Simulation summary

According to rev-vdW-DF2, ordered Sn$_{0.75}$Si$_{0.75}$Ge$_{0.5}$C (P3m1, #156) (uniaxially strained by -4.5% along [1-100], zero transverse strain) has a mean distance to the nearest neighbour of 2.104 Å, a shortest distance from C to its first shell of neighbours of 1.876 Å and a longest distance from C to its first shell of neighbours of 2.164 Å.

According to DFT (LDA), BaPd$_2$Sb$_2$ (P4/mmm, #123) (-1% (001) biaxial strain) has a computed band gap of 0.00 eV.

According to WC, Cs$_2$PdF$_6$ (Fm-3m, #225) has a volume of 18.8 Å³/atom. Measurements on it find a volume of 20.25 Å³/atom (diffraction).

At the PET-MAD-S 1.6 (machine-learned potential) level, AlCu (Pmmn) (+3.6% biaxial strain in the (010) plane) (remark: without LO-TO splitting) shows a top optical phonon of 323 cm-1.

According to DFT-PBE, Ca2ZnGe3H2 (Pm) has an energy of formation of -0.35 eV/atom.

According to optB86b-vdW, a sheet of ZrSe3 (-0.8% biaxial strain in its plane) has an ionization energy of 5.31 eV.

At the B3LYP level, double perovskite Cs2NaBiBr6 shows a computed smallest direct gap of 4.532 eV.

At the DFT-PBE level, Cu2InScO4 (P-3m1) shows a computed band gap of 0.63 eV.

At the PBE+D3(BJ) level, In2SbBi (P4mm) (+1.2% biaxial strain in the (110) plane) shows a lattice constant a of 4.890 Å, a lattice constant c of 4.838 Å, a density of 8.046 g/cm³, a mean distance to the nearest neighbour of 3.081 Å, a shortest distance from In to its first shell of neighbours of 3.068 Å and a longest distance from In to its first shell of neighbours of 3.859 Å.

At the r2SCAN+D3(BJ) level, ZrGeTe$_4$ (Cmc2$_1$, #36) (shear strain of +1.5% between the [100] and [001] directions) shows a mean distance to the nearest neighbour of 2.731 Å, a shortest distance from Ge to its first shell of neighbours of 2.679 Å and a longest distance from Ge to its first shell of neighbours of 2.855 Å.

According to PBE+D3(BJ), BiVS4 (P-6m2) has an energy of formation of -0.32 eV/atom.

At the LDA+U level, rhombohedral BiFeO3 (R3c) (at 15 GPa) (remark: doubtful) shows a hole mass (harmonic mean over directions) of 1.153 m_e.